Formula & Symmetry & System & Method & Remark & Result & lab value \\
\hline
hexagonal Pb3Lu5 & P63/mcm & - & DFT (r2SCAN) & - & ΔH_f -0.58 eV/atom & - \\
orthorhombic GaNb3N & Cmcm & temperature: 300, mass of: N, mass: 70.0 & Boltzmann equation in r2SCAN, with N's mass set to 70 & without scattering by electrons; metallic, and in good metals electrons carry most of the heat; the lattice part leaves out scattering by electrons, so may be too high & κ_L along b at 300 K (r2SCAN, phonon BTE, modified mass for one element) 9.73 W/m-K; c-axis lattice thermal conductivity at 300 K from the Boltzmann transport equation in r2SCAN with the atomic mass of one element altered 13.60 W/m-K & - \\
trigonal yttrium oxide fluoride & - & - & hybrid DFT (HSE06) & - & κ_ph(300 K) along a from HSE06 Boltzmann transport calculations 7.04 W/m-K; lattice contribution to the thermal conductivity along b at 300 K (Boltzmann transport, HSE06 hybrid functional) 7.04 W/m-K; c-axis lattice thermal conductivity at 300 K from the Boltzmann transport equation with HSE06 4.61 W/m-K; mean free path above which phonons carry half of the heat at 300 K (Boltzmann transport, HSE06) 16.7 nm; HSE06-BTE average κ_lat at 300 K with no isotope scattering 6.23 W/m-K; fractional four-phonon scattering rate Γ_4/Γ_tot of heat-carrying phonons at 300 K from the HSE06 Boltzmann transport equation (BTE) 7.0 % & - \\
tetragonal MgCu2SiTe4 & I-42m & - & Boltzmann equation in r2SCAN+rVV10 & - & off-diagonal fraction κ_OD/κ_L at 300 K (BTE, r2SCAN) 1.12 %; ratio of largest to smallest principal lattice thermal conductivity at 300 K from the phonon Boltzmann equation at the r²SCAN level 1.26; minimum over directions of the lattice thermal conductivity κ_l at 300 K from r2SCAN Boltzmann transport 5.19 W/m-K; r2SCAN BTE mode-averaged phonon linewidth normalized by frequency at 300 K 1.26 %; BTE-calculated mean phonon thermal conductivity κ_ph at 300 K using the r²SCAN functional 6.08 W/m-K & - \\
triclinic Cu13Si2 & P-1 & - & r2SCAN+rVV10 & - & G 55 GPa; E-modulus 148 GPa & - \\
Zr6GaC4 & Cmcm & - & r2SCAN, Reuss's bound at 300 K & - & B_R (300 K, r2SCAN) 170.0 GPa & - \\
orthorhombic V5Ge & Cmmm & - & r2SCAN, for the best-conducting or the mean polarisation & above a zero of ε1 at 0.80 eV that is too damped to count & energy ħω_pl of the lowest plasma resonance (highest-conductivity or mean polarisation) 20.35 eV & - \\
ZrMo2B2 & P4/mbm & spin-orbit: if heavy & r2SCAN with the coupling to phonons & - & γ (r2SCAN, with SOC correction if any) 4.79 mJ/(mol K²) & - \\
triclinic FeMgCa3NaSi4O14 & P1 & - & r2SCAN+U & - & ΔH_f -3.05 eV/atom & - \\
hexagonal tripotassium bismuthide & P63/mmc & - & r2SCAN+rVV10 & - & average volume per atom 44.1 Å³/atom & volume 45.17 Å³/atom (diffraction) \\
Ba3In2O6 & I4/mmm & (001) surface & r2SCAN+rVV10 & - & surface energy γ 0.81 J m-2 & - \\
hexagonal In3Pd2Y3 & P-62m & - & DFT (r2SCAN) & - & ρ 7.32 g/cm^3; energy relative to the most stable decomposition products 26 meV atom⁻¹; energy of cohesion 4.29 eV/atom; total density of states (TDOS) at E_F 0.53 per eV per atom & - \\